Computed values

PBE+D3(BJ) run on monoclinic VTaSe₅ (space group Pm, #6), +1% (001) biaxial strain finished: unit-cell parameter a = 6.461 angstrom, b = 3.802 angstrom, unit cell dimension c = 8.497 angstrom, ρ_calc = 5.314 g/cc, mean nearest-neighbor separation = 2.315 angstrom, shortest V nearest-neighbour distance = 2.205 angstrom
DFT (PBEsol) run on trigonal Ga₃PSb₂ (space group P3m1, #156) finished: unit-cell parameter a = 4.168 angstrom, unit cell dimension c = 10.23 angstrom, ρ_calc = 5.221 g/cc, mean nearest-neighbor separation = 2.497 angstrom
DFT (PBEsol) run on anatase TiO₂ (space group I4₁/amd, #141), P = 2 GPa finished: unit-cell parameter a = 3.768 angstrom, unit cell dimension c = 9.488 angstrom, ρ_calc = 3.939 g/cc, mean nearest-neighbor separation = 1.924 angstrom, shortest Ti nearest-neighbour distance = 1.924 angstrom, d_max from Ti to its first coordination shell = 1.978 angstrom; vs measured: TiO2 (anatase, I41/amd) at ambient pressure: a = 3.79, c = 9.51 Å, density 3.9 g/cm³ (theoretical density)
PBE+D3(BJ) run on WS3 (space group P4/nmm), at 6 GPa finished: unit-cell parameter a = 6.431 angstrom, unit cell dimension c = 4.593 angstrom, ρ_calc = 4.896 g/cc, mean nearest-neighbor separation = 2.239 angstrom, shortest W nearest-neighbour distance = 2.190 angstrom, d_max from W to its first coordination shell = 2.288 angstrom
DFT (PBEsol) run on rhombohedral In₃ScB₃ (space group R3m, #160), +3% (0001) biaxial strain finished: unit-cell parameter a = 8.889 angstrom, unit cell dimension c = 6.450 angstrom, ρ_calc = 4.761 g/cc, mean nearest-neighbor separation = 2.044 angstrom, shortest In nearest-neighbour distance = 2.275 angstrom, d_max from In to its first coordination shell = 2.460 angstrom
r2SCAN meta-GGA run on tetragonal TlAuSe₂ (space group I4̄m2, #119), +0.5% (001) biaxial strain finished: unit-cell parameter a = 3.795 angstrom, unit cell dimension c = 14.43 angstrom, ρ_calc = 8.936 g/cc, mean nearest-neighbor separation = 2.719 angstrom, shortest Se nearest-neighbour distance = 2.519 angstrom, d_max from Se to its first coordination shell = 2.519 angstrom
DFT (PBE) run on InGa3N4 (space group Cm) finished: unit-cell parameter a = 12.20 angstrom, b = 3.304 angstrom, unit cell dimension c = 5.744 angstrom, ρ_calc = 6.163 g/cc, mean nearest-neighbor separation = 1.990 angstrom, ∠(a, c) of the conventional cell = 117.8 °
DFT (PBE) run on cubic Co₂V₄B (space group Fd3̄m, #227) finished: unit-cell parameter a = 10.98 angstrom
DFT (PBEsol) run on orthorhombic Li₄TeSeO₈ (space group Amm2, #38), -1.5% (001) biaxial strain finished: unit-cell parameter a = 6.180 angstrom, b = 5.752 angstrom, unit cell dimension c = 8.869 angstrom, ρ_calc = 3.817 g/cc, mean nearest-neighbor separation = 1.812 angstrom, shortest Se nearest-neighbour distance = 1.662 angstrom
DFT (PBEsol) run on orthorhombic WTiHf₂O₈ (space group Pmmm, #47) finished: unit-cell parameter a = 3.068 angstrom, b = 6.705 angstrom, unit cell dimension c = 6.789 angstrom, ρ_calc = 8.521 g/cc, mean nearest-neighbor separation = 2.016 angstrom, shortest O nearest-neighbour distance = 1.988 angstrom
DFT (PBE) run on orthorhombic ordered InP₀.₂₅As₀.₇₅ (space group Pmm2, #25), +3.6% (001) biaxial strain finished: unit-cell parameter a = 4.492 angstrom, b = 8.998 angstrom, unit cell dimension c = 5.879 angstrom, ρ_calc = 4.997 g/cc, mean nearest-neighbor separation = 2.664 angstrom, shortest P nearest-neighbour distance = 2.623 angstrom
r2SCAN meta-GGA run on orthorhombic SnReS₂Te₂ (space group Imm2, #44), +0.5% (100) biaxial strain finished: unit-cell parameter a = 6.907 angstrom, b = 8.531 angstrom, unit cell dimension c = 11.49 angstrom, ρ_calc = 6.123 g/cc, mean nearest-neighbor separation = 2.536 angstrom, shortest Te nearest-neighbour distance = 2.756 angstrom
rev-vdW-DF2 run on monoclinic ordered MoS₀.₂₅Te₁.₇₅ (space group Cm, #8), -2% (001) biaxial strain finished: unit-cell parameter a = 28.02 angstrom, b = 3.416 angstrom, unit cell dimension c = 6.070 angstrom, ρ_calc = 7.644 g/cc, mean nearest-neighbor separation = 2.643 angstrom, shortest Te nearest-neighbour distance = 2.707 angstrom
DFT (PBEsol) run on Fe5Co6Pt2Ni (space group P4mm) finished: unit-cell parameter a = 2.804 angstrom, unit cell dimension c = 20.47 angstrom, ρ_calc = 11.16 g/cc, mean nearest-neighbor separation = 2.422 angstrom, shortest Co nearest-neighbour distance = 2.374 angstrom, d_max from Co to its first coordination shell = 2.804 angstrom
DFT (PBEsol) run on Co2Cu2Al (space group Imm2), -1% uniaxial strain along [100] finished: unit-cell parameter a = 2.611 angstrom, b = 3.338 angstrom, unit cell dimension c = 12.96 angstrom, ρ_calc = 7.995 g/cc, mean nearest-neighbor separation = 2.459 angstrom, shortest Co nearest-neighbour distance = 2.421 angstrom
r2SCAN meta-GGA run on hexagonal La₂BeSb₂Se (space group P6̄m2, #187) finished: unit-cell parameter a = 4.633 angstrom, unit cell dimension c = 11.74 angstrom, ρ_calc = 4.637 g/cc, mean nearest-neighbor separation = 2.728 angstrom
r2SCAN meta-GGA run on orthorhombic ZrCu (space group Cmcm, #63) finished: unit-cell parameter a = 3.237 angstrom, b = 10.46 angstrom, unit cell dimension c = 4.114 angstrom, ρ_calc = 7.382 g/cc, mean nearest-neighbor separation = 2.639 angstrom, shortest Cu nearest-neighbour distance = 2.529 angstrom; vs measured: ZrCu (amorphous, metallic glass): density 7.33 g/cm³
DFT (PBE) run on orthorhombic tridymite (SiO₂) (space group C222₁, #20), +2% (001) biaxial strain finished: unit-cell parameter a = 5.135 angstrom, b = 9.080 angstrom, unit cell dimension c = 8.415 angstrom, ρ_calc = 2.034 g/cc, mean nearest-neighbor separation = 1.631 angstrom, shortest O nearest-neighbour distance = 1.625 angstrom; vs measured: SiO2 (C2221): a = 5.034, b = 8.755, c = 8.212 Å (diffraction, on the paper's own axes); unstrained SiO2 (α-tridymite, C2221): density 2.26 g/cm³
DFT (PBEsol) run on NbRu (space group P4/mmm), -1.2% uniaxial strain along [110] finished: unit-cell parameter a = 3.019 angstrom, unit cell dimension c = 3.380 angstrom, ρ_calc = 10.46 g/cc, mean nearest-neighbor separation = 2.707 angstrom, shortest Ru nearest-neighbour distance = 2.707 angstrom, d_max from Ru to its first coordination shell = 3.380 angstrom; vs measured: unstrained NbRu (β' martensite, tetragonal, P4/mmm): a = 3.106 Å (intermediate-temperature phase)
r2SCAN meta-GGA run on galena (PbS), P = 1.5 GPa finished: unit-cell parameter a = 5.926 angstrom, ρ_calc = 7.637 g/cc, mean nearest-neighbor separation = 2.963 angstrom, shortest Pb nearest-neighbour distance = 2.963 angstrom, d_max from Pb to its first coordination shell = 2.963 angstrom, relative volume variation = -2.429 %; vs measured: PbS (Fm-3m) at ambient pressure: density 7.61 g/cm³ (298 K); PbS (halite, Fm-3m) at ambient pressure: a = 5.936 Å (298 K)
r2SCAN meta-GGA run on hexagonal SnTaS₂ (space group P6₃/mmc, #194), +2% (0001) biaxial strain finished: unit-cell parameter a = 3.393 angstrom, unit cell dimension c = 17.41 angstrom, ρ_calc = 6.961 g/cc, mean nearest-neighbor separation = 2.569 angstrom, shortest S nearest-neighbour distance = 2.484 angstrom, d_max from S to its first coordination shell = 2.484 angstrom; vs measured: unstrained SnTaS2 (P63/mmc): a = 3.28 Å (powder, X-ray diffraction); unstrained SnTaS2 (P63/mmc): density 7.31 g/cm³ (density from cell, neutron powder diffraction)
DFT (PBEsol) run on rhombohedral CdSiN₂ (space group R3m, #160), +1% (0001) biaxial strain finished: unit-cell parameter a = 3.164 angstrom, unit cell dimension c = 17.04 angstrom, ρ_calc = 5.683 g/cc, mean nearest-neighbor separation = 1.838 angstrom, shortest Si nearest-neighbour distance = 1.634 angstrom, d_max from Si to its first coordination shell = 1.634 angstrom
DFT (PBEsol) run on VTa2NbS8 (space group Pmmm), -1% biaxial strain in the (001) plane finished: unit-cell parameter a = 3.251 angstrom, b = 8.256 angstrom, unit cell dimension c = 8.420 angstrom, ρ_calc = 5.600 g/cc, mean nearest-neighbor separation = 2.370 angstrom, shortest S nearest-neighbour distance = 2.312 angstrom
DFT (PBE) run on AuIn2Sn2 (space group C2/c), +3.6% uniaxial strain along [001] finished: unit-cell parameter a = 6.642 angstrom, b = 11.71 angstrom, unit cell dimension c = 6.769 angstrom, ρ_calc = 8.390 g/cc, mean nearest-neighbor separation = 2.906 angstrom, shortest Sn nearest-neighbour distance = 2.879 angstrom
DFT (PBEsol) run on monoclinic ordered Si₀.₅Ge₀.₂₅Sn₀.₂₅ (space group Cm, #8), -0.5% (001) biaxial strain finished: unit-cell parameter a = 21.07 angstrom, b = 4.029 angstrom, unit cell dimension c = 6.710 angstrom, ρ_calc = 4.329 g/cc, mean nearest-neighbor separation = 2.427 angstrom, shortest Ge nearest-neighbour distance = 2.368 angstrom
DFT (PBEsol) run on defect chalcopyrite In₂CdTe₄ finished: unit-cell parameter a = 6.234 angstrom, unit cell dimension c = 12.42 angstrom, ρ_calc = 5.865 g/cc, mean nearest-neighbor separation = 2.808 angstrom, shortest Cd nearest-neighbour distance = 2.820 angstrom, d_max from Cd to its first coordination shell = 2.820 angstrom; vs measured: a = 6.205, c = 12.41 Å (defect chalcopyrite, 298 K), density 5.9 g/cm³ (defect chalcopyrite)
DFT (PBEsol) run on orthorhombic TiMnSrSe₄ (space group Imma, #74), +1.5% (001) biaxial strain finished: unit-cell parameter a = 7.812 angstrom, b = 8.028 angstrom, unit cell dimension c = 11.34 angstrom, ρ_calc = 4.730 g/cc, mean nearest-neighbor separation = 2.567 angstrom, shortest Ti nearest-neighbour distance = 2.532 angstrom
PBE+U run on pseudobrookite TiFe₂O₅ finished: unit-cell parameter a = 3.794 angstrom, b = 9.957 angstrom, unit cell dimension c = 9.979 angstrom; vs measured: a = 3.732, b = 9.812 Å (pseudobrookite, orthorhombic, Fe/Ti disordered, single crystal, Cmcm setting, diffraction, on the paper's own axes)
r2SCAN meta-GGA run on Ca3ZnO4 (space group Imm2) finished: unit-cell parameter a = 3.837 angstrom, b = 9.458 angstrom, unit cell dimension c = 6.713 angstrom, ρ_calc = 3.403 g/cc, mean nearest-neighbor separation = 2.169 angstrom
PBE+D3(BJ) run on orthorhombic ordered W₀.₂₅Mo₀.₇₅Se₂ (space group Imm2, #44), -0.8% (010) biaxial strain finished: unit-cell parameter a = 3.253 angstrom, b = 25.56 angstrom, unit cell dimension c = 5.635 angstrom, ρ_calc = 7.823 g/cc, mean nearest-neighbor separation = 2.524 angstrom, shortest W nearest-neighbour distance = 2.525 angstrom
DFT (PBEsol) run on monoclinic AgAu₂Co (space group C2/m, #12) finished: unit-cell parameter a = 9.128 angstrom, b = 2.769 angstrom, unit cell dimension c = 4.987 angstrom, ρ_calc = 15.04 g/cc, mean nearest-neighbor separation = 2.699 angstrom, ∠(a, c) of the conventional cell = 100.7 °
DFT (PBE) run on LiCdPO4 (space group I-4) finished: unit-cell parameter a = 5.034 angstrom, unit cell dimension c = 7.606 angstrom, ρ_calc = 3.692 g/cc, mean nearest-neighbor separation = 1.718 angstrom, shortest Cd nearest-neighbour distance = 2.228 angstrom, d_max from Cd to its first coordination shell = 2.228 angstrom